Computed values

Au3InSb2 (I4/mmm, #139) (+3.6% shear deformation between [100] and [001]) was studied in r2SCAN, where its mean nearest-neighbour (NN) spacing equals 2.782 Å, its d_min(Au–first shell) equals 2.742 Å and its maximum first-shell Au–neighbour separation r_max equals 3.016 Å. Mg2PtAg (Fm-3m) was studied in SCAN, where its electronic density of states near the Fermi level (within about 0.2 eV) equals 0.297 states/eV per atom and its average Fermi velocity equals 10.77 10⁵ m/s. CrAu3 (Pm-3m, #221) was studied in r2SCAN, where its a-axis length equals 4.089 Å, its crystal density equals 15.61 g/cc and its mean nearest-neighbour (NN) spacing equals 2.892 Å. Within PBEsol, Mg3Cd5S5Te3 (P3m1, #156) is found to have a cell volume per atom of 27 A^3/atom. Within r2SCAN, chalcopyrite copper gallium diselenide (+2.25% (110) biaxial strain) is found to have an out-of-plane strain normal to (110) of -1.523 %. Zr8Se3S (Imm2) was studied in PET-MAD-S 1.6 (machine-learned potential), where its Voigt–Reuss–Hill shear modulus equals 41.57 GPa, its Hill Young's modulus E_H equals 109.8 GPa, its highest Gamma-point phonon wavenumber of the calculated cell equals 275.1 cm-1, its enthalpy of mixing ΔH_mix from the P63/mmc end members Zr2S and Zr2Se equals 6.979 meV/atom, its Hill-averaged Poisson ratio equals 0.321 and its v_L (polycrystal) equals 4.971 km s⁻¹. Al4GeO8 (C2/m, #12) was studied in r2SCAN+D3(BJ), where its harmonic mean of the directional hole effective masses equals 4.438 m₀. YAlN2 (P3m1, #156) (-1% (10-10) biaxial strain) was studied in HSE06, where its calculated energy gap equals 2.9 eV. ZrTaTi2Ge2 (P4mm, #99) was studied in optB86b-vdW, where its electronic density of states near the Fermi level (within about 0.2 eV) equals 0.737 states/eV per atom. Within r2SCAN, Mg2Bi2S4IBr (Cm) is found to have an electron band mass of 0.42 m₀. Within LDA, Sc3NiCu2 (Cmmm, #65) (-3% (001) biaxial strain) is found to have an electronic density of states near the Fermi level (within about 0.2 eV) of 0.695 states/eV per atom. Within LDA, Ni4AgSb (C2/m, #12) is found to have an electronic density of states near the Fermi level (within about 0.2 eV) of 0.835 states/eV per atom. Within PBEsol, β-Ga2Se3 (Cc) is found to have a calculated energy gap of 1.1 eV. Experiment gives Ga2Se3 (Cc) a band gap of 2.04 eV (β, 77 K, indirect, electroabsorption). Ti3NiCu8 (P-3m1, #164) was studied in HSEsol, where its electronic density of states near the Fermi level (within about 0.4 eV) equals 0.527 states/eV per atom. Within SevenNet-l3i5 (machine-learned potential), ScPdCuGe2 (I-4m2) (-3.6% biaxial strain in the (001) plane) is found to have a minimum optical phonon frequency ω_min at the Γ point (imaginary modes negative) of 80.59 cm-1. Within B3PW91, Ga4B3As7 (R3m, #160) is found to have a calculated energy gap of 1.4 eV. Within rev-vdW-DF2, LiCaCl3 (R3c) is found to have an elastic modulus C33 of 38.93 GPa, an elastic modulus C44 of 14.88 GPa, a Hill-averaged Poisson ratio of 0.290, a v_L (polycrystal) of 4.549 km s⁻¹, a polycrystalline transverse sound velocity of 2.475 km s⁻¹ and a θ_D from the mean sound velocity of 288.3 K. Within HSE06, CsMgTlF4 (I4mm) is found to have an elastic modulus C13 of 15.86 GPa, an elastic modulus C33 of 32.96 GPa, an elastic modulus C44 of 5.50 GPa and a Hill-averaged Poisson ratio of 0.313. AgHg2TlSe2S2 (Cm, #8) was studied in HISS, where its cell volume per atom equals 27 A^3/atom. Within rev-vdW-DF2, Hf3S2Se2Te2 (C2/m) is found to have a calculated energy gap of 0.0 eV. Within r2SCAN, Ag6In (C2/m, #12) is found to have a minimum optical phonon frequency ω_min at the Γ point (imaginary modes negative) of 66.94 cm-1. Within PET-OMat-S+D3(BJ) (machine-learned potential), NaMgAsO4 (I-4, #82) is found to have a cell volume per atom of 15 A^3/atom. GaIn4P2As3 (Imm2) (+2% biaxial strain in the (001) plane) was studied in SevenNet-l3i5+D3(BJ) (machine-learned potential) (remark: without LO-TO splitting), where its highest optical phonon frequency at Γ equals 328 cm-1. Within PBEsol, trigonal lithium niobate (+1% (0001) biaxial strain) is found to have a cell volume per atom of 11 A^3/atom. In experiments on unstrained LiNbO3 (R3c), the volume is 10.62 Å³/atom (293 K, diffraction).